Calculated properties

K2WO4 (Fd-3m)
functional: GGA-PBEsol
mean atomic volume: 17 Å^3/atom
experiment: K2WO4 (C2/m): volume 18.36 Å³/atom (diffraction)

trigonal GaAl5N3As3 (No. 156)
functional: PET-OMat-S (machine-learned potential)
bulk elastic modulus: 92 GPa

B2 cobalt monosilicide
functional: r²SCAN+rVV10
net spin moment: 0.5 μ_B/atom

monoclinic Sr2SnO2SeS (No. 8), biaxially strained by -0.5% in the (100) plane
functional: r²SCAN
d_max from Sn to its first coordination shell: 1.986 angstrom
out-of-plane strain ε⊥ for the (100) orientation: 0.310 %

rhombohedral Hf2ZnGa3 (No. 166)
functional: vdW-DF2
density of states within about 0.2 eV of the Fermi energy: 0.476 states/eV per atom

Cu5InSb (P4/mmm)
functional: HSE
mean atomic volume: 16 Å^3/atom

CaYIr3Rh (R3m)
functional: WC
density of states within about 0.4 eV of the Fermi energy: 0.787 states/eV per atom

hexagonal MnIn (No. 191), -1% strain applied along the [11-20] axis
functional: SevenNet-0 (machine-learned potential)
strain-induced change in total energy: 0.545 meV per atom
σ_uniaxial (tensile > 0): -0.882 GPa

cubic NiAlP (No. 216)
functional: HISS
density of states within about 0.2 eV of the Fermi energy: 0.081 states/eV per atom
Voigt–Reuss–Hill shear modulus: 54.75 GPa
Young's modulus E in the Hill approximation: 147.9 GPa
second-order elastic constant C11: 200.2 GPa
second-order elastic constant C12: 147.0 GPa
second-order elastic constant C44: 88.48 GPa

rhombohedral Ag3LuBr6 (No. 146)
functional: GGA-PBEsol
remark: doubtful
harmonic mean of the directional hole effective masses: 1.639 m_e

Sr2ZnTe2F2 (P-4m2), +1.2% biaxial strain in the (100) plane
functional: r²SCAN
remark: without LO-TO splitting
top zone-centre optical mode: 275 cm⁻¹

tetragonal ordered Hf0.25Ti0.75Sn2 (No. 89)
functional: optPBE-vdW
density of states within about 0.4 eV of the Fermi energy: 0.748 states/eV per atom

CaCdAgIn (F-43m)
functional: r²SCAN
formation energy: -0.3 eV atom⁻¹

rhombohedral magnesium carbodiimide (No. 166), biaxially strained by +2% in the (11-20) plane
functional: HSE
computed lowest direct bandgap: 5.888 eV

L12 VPt3, -1.5% strain applied along the [001] axis
functional: HISS
lowest zone-center optical phonon frequency (negative if imaginary): 125.1 cm⁻¹

Cs6Au2I3Br (C2)
functional: r²SCAN
maximum phonon frequency at Γ (simulation cell): 78.42 cm⁻¹
E_mix (ref. Cs3AuI2 and Cs3AuBr2, both Immm): 2.366 meV per atom

tetragonal stannic oxide (No. 87)
functional: r²SCAN
remark: without LO-TO splitting
top zone-centre optical mode: 748 cm⁻¹
experiment: SnO2 (rutile, P42/mnm): highest zone-centre phonon 776 cm⁻¹ (single crystal, B2g, Raman)

wurtz-stannite CZSiS, pressurized to 2.5 GPa
functional: r²SCAN+D3(BJ)-ATM
mean clamped-ion dielectric constant: 6.737
orientationally averaged refractive index in the long-wavelength limit: 2.595

rocksalt gallium(III) antimonide
functional: MS2
remark: doubtful: it includes the strain energy of another functional's geometry
ΔE relative to the ZB phase: 151.9 meV per atom

tetragonal Ga3B2Bi5 (No. 119)
functional: r²SCAN+SOC
density of states within about 0.2 eV of the Fermi energy: 0.119 states/eV per atom

KCuCl2 (I-42d), +0.75% biaxial strain in the (001) plane
functional: r²SCAN+D4
remark: without LO-TO splitting
top zone-centre optical mode: 264 cm⁻¹

tetragonal Nb6Mn4CoPd (No. 139)
functional: PET-OMat-S (machine-learned potential)
remark: without LO-TO splitting
top zone-centre optical mode: 269 cm⁻¹

monoclinic ZrSnPtS6 (No. 8)
functional: r²SCAN+D3(BJ)
mean distance between the sulfur site and the 3 closest atoms: 2.514 angstrom

rhombohedral SrCu (No. 166), -1% strain applied along the [0001] axis
functional: PBEsol+D3(BJ)
density of states within about 0.2 eV of the Fermi energy: 0.564 states/eV per atom
mean Fermi velocity ⟨vF⟩: 4.869 10⁵ m/s

tetragonal CaYS2 (No. 123)
functional: vdW-DF3-opt2
mean atomic volume: 21 Å^3/atom

tetragonal ordered Ir3Si0.5Ge0.5 (No. 121), +2.25% strain applied along the [001] axis
functional: GGA-PBEsol
density of states within about 0.2 eV of the Fermi energy: 0.550 states/eV per atom
strain-induced change in total energy: 7.983 meV per atom
σ_uniaxial (tensile > 0): 8.119 GPa

tetragonal PtLi2In (No. 123), lattice fixed to that of PtAu2In
functional: GGA-PBEsol
density of states within about 0.2 eV of the Fermi energy: 0.348 states/eV per atom
mean Fermi velocity ⟨vF⟩: 8.023 10⁵ m/s
ħω_p (directional average): 6.511 eV
free-carrier plasma energy in the ab plane: 6.894 eV
free-carrier plasma energy in the c direction: 5.666 eV
direction-averaged ρλ: 11.07 10⁻¹⁶ Ω m²

tetragonal MnFe2Al3 (No. 123), pressurized to 4 GPa
functional: WC
net spin moment: 0.5 μ_B/atom

trigonal ordered In0.5Ga0.5P (No. 156)
functional: SevenNet-0+D3(BJ) (machine-learned potential)
mean atomic volume: 23 Å^3/atom

monoclinic Mg3CdSSeTe2 (No. 8)
functional: r²SCAN
mean atomic volume: 29 Å^3/atom

tetragonal RbTl2NbSe4 (No. 121)
functional: r²SCAN
static εr: 15

cubic Sc2AlTl (No. 225)
functional: PET-OMat-S (machine-learned potential)
mean atomic volume: 22 Å^3/atom